U2N3 (Ia-3): theory against experiment

Density: expt.: 11.24 g/cm³ (bcc); 11.302 g/cm³ (cubic, X-ray density); 11.3 g/cm³ (bixbyite) | calculated: DFT (r2SCAN) 11.16 g/cm³
Formation energy: expt.: -169.4 kcal/mol, or -1.469 eV/atom (formation enthalpy, 298 K, dissociation pressure); -169 kcal/mol, or -1.47 eV/atom (formation enthalpy, 298 K) | calculated: DFT (r2SCAN) -1.669 eV/atom
Volume: expt.: 15.31 Å³/atom (diffraction) | calculated: DFT (r2SCAN) 15.41 Å³/atom